Q: What does VASP (r2SCAN) give for InP containing 4×10¹³ Be atoms/cm³ and strained by +0.6%?
A: The binding energy is 34.0 meV and the r_rms is 2.92 nm.

Q: What does r2SCAN give for InLi3Rb2S4 (Ibam, #72)?
A: The heat of formation is -1.39 eV/atom.

Task: estimate the PBE result for Th2BiN2(105) surface (I4/mmm, #139).
Answer: surface energy per unit area 0.90 J/m²

Task: estimate the r2SCAN result for Re3Nd2Si5 (P4/mnc, #128).
Answer: crystal density 9.49 g/cc, E_compound − E_competing phases -7 meV atom⁻¹ and density of states at the Fermi level 0.36 per eV per atom

Q: What does a hybrid's calculation of manganese's light (HSE06 ΔSCF on r2SCAN+U's structure, scaled to measurement) give for MgNa2Cl4 (Pbam, #55)?
A: The Mn²⁺ photoluminescence (PL) energy is 1.99 eV.

Task: estimate the r2SCAN result for lithium metaphosphate (R3c, #161).
Answer: magnetic moment per atom 0.00 Bohr magnetons per atom

Task: estimate the r2SCAN+rVV10 result for Cs2S (Fm-3m).
Answer: heat of formation -1.26 eV/atom
Experimentally, Cs2S (Pnma) has a formation enthalpy of -360 kJ/mol, or -1.24 eV/atom (298 K).

Q: What does HSE06 give for F/Si(111) at +1.2% strain?
A: The IE is 7.00 eV and the electron affinity χs is 5.95 eV.

Q: What does a hybrid's calculation of manganese's light (HSE06 ΔSCF on r2SCAN+U's structure, scaled to measurement) give for ZnMgBaCl6 (Pc, #7)?
A: The Mn²⁺ photoluminescence (PL) energy is 1.93 eV.

Task: estimate the r2SCAN+rVV10 result for Th2Ge2As (I4/mmm, #139).
Answer: magnetic moment per atom 0.00 Bohr magnetons per atom

Task: estimate the r2SCAN+rVV10 result for half-Heusler NiYSb(210) surface (spin-restricted).
Answer: surface energy per unit area 1.63 J/m²

Task: estimate the r2SCAN result for UAl2 (P63/mmc).
Answer: crystal density 8.28 g/cc, cohesive energy 4.49 eV/atom and density of states at the Fermi level 0.565 per eV per atom
Measurements on UAl2 (face-centered cubic, Fd-3m) find a density of 8.14 g/cm³.

Task: estimate the VASP (PBEsol with hybrid band edges) result for silicon–germanium containing 35% germanium and 10^16.7 aluminum atoms/cm³, annealed at 300 °C following growth at 600 °C in a hydrogen ambient of 10^−1 bar (remark: in holes, at the solubility limit).
Answer: log10 of the doping limit per cubic centimeter 18.70

Task: estimate the r2SCAN result for Bi4Sm2O9 (P21212, #18) (spin-restricted) (remark: 4f levels left out).
Answer: theoretical electronic band gap 1.14 eV

Task: estimate the r2SCAN result for rhombohedral perovskite lanthanum aluminum oxide (remark: without LO-TO splitting).
Answer: top zone-centre optical mode 767 1/cm

Task: estimate the r2SCAN+U result for a neutral O vacancy defect in copper chromate (Cmcm, #63).
Answer: net moment change per monovacancy (ΔM_vac) 0.82 μB

Q: What does r2SCAN+U give for a neutral O vacancy defect in Mn8Sr8O21 (P2/m, #10) (O-rich regime)?
A: The E_f is 1.71 eV.

Task: estimate the DFT code (LDA) result for AlSb on Ga3InAs4 at +0% strain, cation first (remark: positive if it keeps its carrier in the second material).
Answer: valence-band lineup -0.570 eV and conduction-band offset ΔEc 1.07 eV

Task: estimate the r2SCAN result for Ga7Pt3(211) surface (Im-3m, #229).
Answer: electron work function 4.34 eV

Task: estimate the HSE06 result for BaNa2KH5 (C2, #5).
Answer: theoretical electronic band gap 4.00 eV

Task: estimate the PBE result for the HO–Si–NH–Si(O)–NH2 dimer configuration (strain = −1%).
Answer: E_strain + E_steric 0.35 eV per dimer

Task: estimate the VASP (PBEsol with hybrid band edges) result for SnSe containing 10^19.3 Na atoms/cm³, grown at 300 °C and anion richness 1 (0 = anion-poor, 1 = anion-rich) (remark: in holes, at the solubility limit).
Answer: log10 of the doping limit per cubic centimeter 19.42

Task: estimate the r2SCAN+rVV10 result for BiSrO2Cl (Cmcm, #63).
Answer: crystal density 6.18 g/cc, E_compound − E_competing phases -56 meV atom⁻¹ and cohesive energy 4.60 eV/atom

Q: What does r2SCAN give for Al2O3: α-Al2O3 with 1 Ga and 1 O added, and 1 Al removed, structure bb6ce8?
A: The net change in energy since the start is -0.36 eV.

Q: What does PBE give for Ni2CsSi2 (I4/mmm, #139)?
A: The heat of formation is -0.15 eV/atom.

Task: estimate the r2SCAN+rVV10 result for LaB2N3 (C2221).
Answer: crystal density 4.99 g/cc and cohesive energy 6.73 eV/atom

Task: estimate the r2SCAN+rVV10 result for PtSrBaK (P3m1, #156).
Answer: crystal density 3.93 g/cc, cohesive energy 3.27 eV/atom and density of states at the Fermi level 0.494 per eV per atom

Task: estimate the HSE06 result for zircon-type ScVO4 (I41/amd).
Answer: theoretical electronic band gap 4.17 eV
In the lab, ScVO4 (I41/amd) shows an optical gap of 3.49 eV (77 K, lowest band of the luminescence excitation spectrum).

Q: What does r2SCAN give for Ga2Pd5Zr (I4/mmm, #139)?
A: The crystal density is 10.41 g/cc, the E_compound − E_competing phases is 24 meV atom⁻¹, the cohesive energy is 4.71 eV/atom and the density of states at the Fermi level is 0.31 per eV per atom.

Q: What does r2SCAN give for Os2W (P21/m, #11)?
A: The E_compound − E_competing phases is 38 meV atom⁻¹.

Task: estimate the VASP (PBEsol with hybrid band edges) result for CuBr containing 10^15 Li atoms/cm³, grown at 150 °C and anion richness 1 (0 = anion-poor, 1 = anion-rich) (remark: a lower limit).
Answer: common logarithm of the solubility per cubic centimeter 21.50

Q: What does HSE06+D3 give for Bi4TlO4Cl7 (Cc, #9)?
A: The heat of formation is -1.20 eV/atom.